{"formula": "KCrGeS3", "sg": "P21/m", "xc": "HSE06", "theoretical direct band gap [eV]": 1.64}
{"formula": "Na2Pb(CO3)2", "sg": "R-3", "xc": "HSE06", "theoretical direct band gap [eV]": 4.91, "theoretical band gap including spin-orbit coupling [eV]": 4.39, "theoretical SOC-corrected minimum direct gap [eV]": 4.57}
{"formula": "CoF5Fr2", "sg": "Pmmm", "xc": "HSE06", "theoretical direct band gap [eV]": 4.11, "theoretical band gap including spin-orbit coupling [eV]": 4.05}
{"formula": "C15H16O3S", "sg": "Pc", "xc": "HSE06", "theoretical direct band gap [eV]": 4.20, "theoretical band gap including spin-orbit coupling [eV]": 4.20}
{"formula": "O4TmV", "sg": "I41/amd", "lab value": "band gap 3.7 eV (optical measurement)", "xc": "HSE06", "remark": "4f levels left out", "theoretical direct band gap [eV]": 4.47}
{"formula": "YAgMnCl6", "sg": "P-31c", "xc": "HSE06", "theoretical direct band gap [eV]": 4.58}
{"formula": "Cl5Cs2MoS", "sg": "I4mm", "xc": "HSE06", "theoretical direct band gap [eV]": 2.18}
{"formula": "ordered WTe0.5Se1.5", "sg": "Pm", "xc": "HSE06", "theoretical direct band gap [eV]": 0.32, "theoretical band gap including spin-orbit coupling [eV]": 0.00}
{"formula": "GaLiO8Se2", "sg": "C2/m", "xc": "r²SCAN", "theoretical direct band gap [eV]": 3.44}
{"formula": "CdZnTe2", "sg": "R3m", "xc": "HSE06", "theoretical direct band gap [eV]": 1.69, "theoretical band gap including spin-orbit coupling [eV]": 1.38, "theoretical SOC-corrected minimum direct gap [eV]": 1.38}
{"formula": "F6FrRu", "sg": "R-3m", "xc": "r²SCAN", "theoretical direct band gap [eV]": 2.29, "theoretical band gap including spin-orbit coupling [eV]": 2.18}
{"formula": "K2S3Sb2Te", "sg": "P1", "xc": "HSE06", "theoretical direct band gap [eV]": 1.83, "theoretical band gap including spin-orbit coupling [eV]": 1.61, "theoretical SOC-corrected minimum direct gap [eV]": 1.71}
{"formula": "HgO4Yb2", "sg": "C2/m", "xc": "r²SCAN", "theoretical direct band gap [eV]": 0.85, "theoretical band gap including spin-orbit coupling [eV]": 0.63}
{"formula": "K3Na2I5", "sg": "Immm", "xc": "HSE06", "theoretical direct band gap [eV]": 4.80, "theoretical band gap including spin-orbit coupling [eV]": 4.46, "theoretical SOC-corrected minimum direct gap [eV]": 4.46}
{"formula": "F12MnOs2", "sg": "P-1", "xc": "HSE06", "theoretical direct band gap [eV]": 3.37}
{"formula": "C9H24CoNP2S", "sg": "P-1", "xc": "r2SCAN+rVV10", "theoretical direct band gap [eV]": 2.72}
{"formula": "Br2Cs", "sg": "I4/mmm", "xc": "HSE06", "theoretical direct band gap [eV]": 2.61, "theoretical band gap including spin-orbit coupling [eV]": 2.55}
{"formula": "Ge3S12Y4", "sg": "R3c", "xc": "HSE06", "theoretical direct band gap [eV]": 3.01, "theoretical band gap including spin-orbit coupling [eV]": 2.92}
{"formula": "BaP6N12H4", "sg": "Fmm2", "xc": "HSE06", "theoretical direct band gap [eV]": 5.77, "theoretical band gap including spin-orbit coupling [eV]": 5.77}
{"formula": "B8La2O15", "sg": "P2/c", "xc": "HSE06", "theoretical direct band gap [eV]": 7.12, "theoretical band gap including spin-orbit coupling [eV]": 7.06}
{"formula": "Ca2I2S", "sg": "R-3m", "xc": "HSE06", "theoretical direct band gap [eV]": 4.37, "theoretical band gap including spin-orbit coupling [eV]": 3.36, "theoretical SOC-corrected minimum direct gap [eV]": 4.13}
{"formula": "InO4V", "sg": "C2/m", "xc": "HSE06", "theoretical direct band gap [eV]": 3.62, "theoretical band gap including spin-orbit coupling [eV]": 3.42}
{"formula": "Li2ScPuS4", "sg": "P2/m", "xc": "HSE06", "theoretical direct band gap [eV]": 1.47}
{"formula": "Ba3Cl3N", "sg": "C2/m", "xc": "r2SCAN+rVV10", "theoretical direct band gap [eV]": 2.02}
{"formula": "Al2CaS4", "sg": "Pnma", "lab value": "Al2CaS4 (Fddd): band gap 4.63 eV (single crystal, 300 K, optical energy gap)", "xc": "r²SCAN", "theoretical direct band gap [eV]": 3.36}
{"formula": "As2Ge", "sg": "Pbam", "lab value": "band gap 1.06 eV", "xc": "HSE06", "theoretical direct band gap [eV]": 1.33, "theoretical band gap including spin-orbit coupling [eV]": 1.25}
{"formula": "cinnabar (HgS)", "sg": "P3221", "lab value": "band gap 2.1 eV (cinnabar (alpha), direct), band gap 2.0 eV (α (cinnabar, hexagonal))", "xc": "HSE06", "theoretical direct band gap [eV]": 2.26, "theoretical band gap including spin-orbit coupling [eV]": 2.20, "theoretical SOC-corrected minimum direct gap [eV]": 2.27}
{"formula": "K2MoBr5Cl", "sg": "C2", "xc": "HSE06", "theoretical direct band gap [eV]": 1.26}
{"formula": "OSZn2", "sg": "I-42d", "lab value": "ZnO0.5S0.5 (alloy): band gap 2.6 eV (film)", "xc": "HSE06", "theoretical direct band gap [eV]": 2.56, "theoretical band gap including spin-orbit coupling [eV]": 2.56}
{"formula": "ClMoNa3O4", "sg": "P4/nmm", "xc": "HSE06", "theoretical direct band gap [eV]": 5.91, "theoretical band gap including spin-orbit coupling [eV]": 5.87}
{"formula": "AgS2", "sg": "C2/m", "xc": "HSE06", "theoretical direct band gap [eV]": 1.07, "theoretical band gap including spin-orbit coupling [eV]": 0.27}
{"formula": "K3O8PbTl3", "sg": "R-3m", "xc": "HSE06", "theoretical direct band gap [eV]": 2.27, "theoretical band gap including spin-orbit coupling [eV]": 2.15, "theoretical SOC-corrected minimum direct gap [eV]": 2.23}